Crystal, Space group, Case, experiment, Theory, Remark, Result
SrCuTeO6, No. 162, -, -, HSE06, -, calculated band-gap energy 0.0 eV
Sr4PdAg3, No. 166, -, -, PBEsol, -, E_f -0.3 eV/atom
Ta2NbIr3In3, No. 38, -, -, PET-MAD-S 1.6 (machine-learned potential), -, cell volume per atom 17 Å3/atom
C4H6N2S2Sn, No. 59, under 4 GPa pressure, "C4H6N2S2Sn (Pmmn) at ambient pressure: volume = 13.92 Å³/atom (174 K, diffraction)", SevenNet-0+D3(BJ) (machine-learned potential), -, cell volume per atom 11 Å3/atom
TiNbPd4, C2/m, -, -, LDA, -, mean density of states in a window of roughly ±0.2 eV centred on E_F 0.746 states/eV per atom
InGaS3, No. 169, uniaxial strain ∥ [0001]: -3%, -, HSE06, -, cell volume per atom 24 Å3/atom
Ta2CoAl3, No. 194, -, -, mBEEF, -, cell volume per atom 14 Å3/atom
GeNH6F, No. 160, -, -, HSE06+D3, -, calculated band-gap energy 6.5 eV
MnNi2, No. 12, uniaxial strain ∥ [010]: +1.5%, -, MEAM (force field), -, strain energy per atom 1.366 meV atom⁻¹; uniaxial tensile stress (negative in compression) 2.493 GPa
Li4Co7O16, P21, -, -, r2SCAN, -, incompressibility 120 GPa
TiNbO4, No. 119, applied [100]–[001] shear of +4.5%, -, r2SCAN, -, nearest-neighbor distance averaged over all atoms 1.972 angstrom; d_min(O–first shell) 1.951 angstrom; first-shell O bond distance (max.) 2.054 angstrom
MgSbS2I, No. 12, -, -, HSE06, -, cell volume per atom 26 Å3/atom
In2BiS, P4/mmm, -, -, HISS, -, calculated band-gap energy 0.0 eV
Sr3PbSn2O9, No. 164, under 8 GPa pressure, -, HSE06, -, cell volume per atom 13 Å3/atom
CsCl-type CoSi, Pm-3m, spins alternating (111) planes, -, r2SCAN, doubtful: it includes the strain energy of another functional's geometry, ΔE vs. the FM-initialized calculation 139.4 meV per Co atom
alpha-TeO2, -, uniaxial strain ∥ [001]: +1%, "unstrained TeO2 (alpha-TeO2 (paratellurite), P41212): smallest direct gap = 3.79 eV (powder, diffuse reflectance spectroscopy)", PBEsol, -, calculated minimum vertical band gap 2.881 eV
Lu2Si2O7, C2/m, at 3 GPa, -, mBJ, doubtful, orientationally averaged effective hole mass (harmonic average) 3.944 m_0
ZnMoF6, R-3, -, -, r2SCAN, -, largest atomic spin magnetic moment 1.720 μB
Cu4PdSn, No. 5, -, -, LDA, doubtful: it includes the strain energy of another functional's geometry, E_f -0.1 eV/atom
Sc3RhCo2, I4/mmm, at 1.5 GPa, -, r2SCAN, -, calculated band-gap energy 0.0 eV
Mg2CdZn2Se5, I-4m2, +1.2% uniaxial strain along [100], -, r²SCANh, -, calculated minimum vertical band gap 2.632 eV
LaCoZn6, No. 123, -, -, PBEsol, not the ground state, mean density of states in a window of roughly ±0.2 eV centred on E_F 0.863 states/eV per atom; spin polarization near the Fermi level -18.62 %; largest atomic spin magnetic moment 0.714 μB
In6TeSe2S3, No. 156, -, -, r²SCAN+D3(BJ), -, cell volume per atom 29 Å3/atom
MnP-type IrSi, -, -, -, r2SCAN, -, first-shell Ir bond distance (max.) 2.555 angstrom
Al2Ti2O7, No. 15, -, -, HSE06+BSE, -, binding energy of the first direct exciton 1.554 eV; optical gap (lowest bright exciton) 3.921 eV; n(589 nm) with excitonic effects 2.031
Sc2Si4O11, No. 2, under 1.5 GPa pressure, -, rev-vdW-DF2, doubtful, orientationally averaged effective hole mass (harmonic average) 6.025 m_0
OsSb6O12, R-3, -, -, r²SCAN+rVV10, -, calculated band-gap energy 0.0 eV
Pb2SnS3, No. 59, +0.5% (001) biaxial strain, -, PET-OMAD-S (machine-learned potential), -, strain energy per atom 0.568 meV atom⁻¹; avg. in-plane stress (+ = tension) 0.707 GPa
NS2, No. 102, -, -, HSEsol, -, calculated band-gap energy 2.1 eV
HfPo, F-43m, -, -, PET-MAD-S 1.6 (machine-learned potential), without LO-TO splitting, highest-frequency Γ mode without LO–TO splitting 144 1/cm
SmFe2C2, No. 139, -, -, PET-OMat-S (machine-learned potential), -, incompressibility 157 GPa
SnSi4C5, P3m1, -, -, SCAN, -, cell volume per atom 11 Å3/atom